4H-silicon carbide, +2.4% biaxial strain in the (0001) plane by Tersoff (force field) -> average volume per atom 10.5 Å³ per atom [measured: unstrained SiC (R3m): volume 10.34 Å³/atom (diffraction)]
MgCd₂ZnSe₄ (Amm2, orthorhombic) by DFT (PBEsol) -> average volume per atom 26.1 Å³ per atom
Mg₃Zn₂CdS₃Se₃ (P31m, trigonal), +2.4% uniaxial strain along [0001] by PET-OMAD-S (machine-learned potential) -> average volume per atom 23.6 Å³ per atom
SrCaS₂ (P4/mmm, tetragonal) by PBEsol+D3 -> average volume per atom 24.2 Å³ per atom
CoAgZn₂ (P4/mmm, tetragonal), +0.5% biaxial strain in the (001) plane by PET-MAD-S 1.6 (machine-learned potential) -> average volume per atom 13.4 Å³ per atom
W₂GeSi₃ (Imma, orthorhombic), at 6 GPa by DFT (PBE) -> average volume per atom 13.7 Å³ per atom
Y₆ScInN₈ (P2/m, monoclinic), +0.5% biaxial strain in the (001) plane by optB88-vdW -> average volume per atom 14.3 Å³ per atom
InGaTe₂ (P6̄m2, hexagonal) by DFT (LDA) -> average volume per atom 31.8 Å³ per atom